DFT results

ilmenite CoMnO3, vanadium on the manganese site, 1 in every 8 substituted
functional: HSE06
remark: doubtful: it includes the strain energy of another functional's geometry
substitution energy: -2.40 eV

monoclinic lutetium orthotantalate (LuTaO4) in C2/m, N_O center (next to 1 Lu and 2 Ta), 1 in every 24 substituted
functional: HSE06
lattice constant a: 13.42 Å
lattice constant b: 3.945 Å
lattice constant c: 7.036 Å
mean distance from the doped site to its 3 nearest neighbours: 2.163 Å
change in volume per atom: 0.668 %

monoclinic In4GaAl2N7 in Cm, Sn_In center (site 1 of 4), 1 in every 8 substituted
functional: r²SCAN
calculated widest gap near the Fermi level: 0.749 eV
calculated gap between filled and empty levels: 0.000 eV

hexagonal InSnSb(11-20) surface in P6_3mc, 8.5 Å thick film
functional: r²SCAN
surface energy: 0.38 J/m²

monoclinic GdCoC2 in Cc
functional: r²SCAN
volume: 12.2 Å³ per atom

CaZn2Bi2 in P-3m1
functional: SevenNet-l3i5 (machine-learned potential)
elastic constant C44: 6.67 GPa
Poisson's ratio (Hill average): 0.410
longitudinal speed of sound in a polycrystal: 2.461 km/s
transverse speed of sound in a polycrystal: 0.960 km/s
elastic Debye temperature: 106.2 K

orthorhombic dimagnesium silicate (Mg2SiO4) in Cmc2_1, Cr_Si center, 1 in every 6 substituted
functional: r²SCAN
substitution energy: 2.18 eV

trigonal Hf2TaC2N(11-20) surface in P3m1, 6.4 Å thick film
functional: r²SCAN+SOC
remark: doubtful: it includes the strain energy of another functional's geometry
surface energy: 3.35 J/m²

rhombohedral magnesium telluride (MgTe) in R-3m, neutral F_i center, 28-atom cell, Mg-rich growth conditions
functional: SevenNet-0 (machine-learned potential)
remark: doubtful: it includes the strain energy of another functional's geometry
defect formation energy: -3.87 eV

rhombohedral In2Ga2PSb3(11-20) surface in R-3m, 4.0 Å thick film
functional: r²SCAN+SOC
remark: doubtful: it includes the strain energy of another functional's geometry
surface energy: 0.25 J/m²

monoclinic Zr2CoNi(010) surface in P2_1/m, 4.0 Å thick film
functional: PBEsol
density of states within about 0.2 eV of the Fermi level: 1.099 states/eV per atom

monoclinic Sn3Ge3Si2 in Pm, P_Sn center (next to 2 Ge, 1 Si and 1 Sn), 1 in every 12 substituted
functional: LDA
remark: doubtful: it includes the strain energy of another functional's geometry
substitution energy: 0.05 eV

tetragonal SmNi2Si2 in I4/mmm
functional: PBEsol
volume: 15.1 Å³ per atom
experimental value: volume 15.30 Å³/atom (diffraction)

tetragonal Sr2Pd3AgBi4 in P-4m2, neutral Pd_Bi center (site 3 of 3), 30-atom supercell, referenced to the pure elements
functional: vdW-DF-cx
remark: doubtful: it includes the strain energy of another functional's geometry
defect formation energy: 1.47 eV

SnGe in P21, (100) surface, 12.6 Å film, hydrogen-capped
functional: HISS
electron affinity: 3.93 eV

L12 VIr3, Pd_Ir center, 1 in every 24 substituted
functional: vdW-DF-cx
remark: doubtful: it includes the strain energy of another functional's geometry
substitution energy: 0.61 eV